{"compound": "GaVS4", "space_group": "Cmcm", "system": "-1.6% biaxial strain in the (001) plane", "method": "DFT (PBEsol)", "a [Å]": 6.720, "cell parameter along the b axis [Å]": 9.854, "cell length c [Å]": 7.153, "mass per unit volume [g/cc]": 3.490, "avg. NN distance rNN [Å]": 2.177, "minimum distance from V to its nearest neighbors [Å]": 2.079}
{"compound": "L10 NiFe", "system": "at 6 GPa", "method": "DFT (PBE)", "cell volume per atom [Å³ per atom]": 11.0, "measured": "NiFe (P4/mmm) at ambient pressure: volume 11.49 Å³/atom (diffraction)"}
{"compound": "NbAs2", "space_group": "I4/mmm", "method": "DFT-LDA", "density of states within about 0.2 eV of the Fermi energy [states/eV per atom]": 0.461}
{"compound": "Pb2SnTiO6", "space_group": "Fm-3m", "method": "DFT (PBE)", "me* [mₑ]": 0.28}
{"compound": "PtNiAuZn", "space_group": "F-43m", "method": "DFT (PBEsol)", "cell volume per atom [Å³ per atom]": 13.8}
{"compound": "MoSSe", "space_group": "P3m1", "method": "PBE+D3(BJ)", "formation energy per atom [eV per atom]": -0.84}
{"compound": "Sc4AlN5", "space_group": "C2/m", "method": "DFT (PBE)", "cell volume per atom [Å³ per atom]": 11.0}
{"compound": "Fe3Co2", "space_group": "C2/m", "system": "-1% biaxial strain in the (010) plane", "method": "PET-OMat-S (machine-learned potential)", "cell volume per atom [Å³ per atom]": 11.4}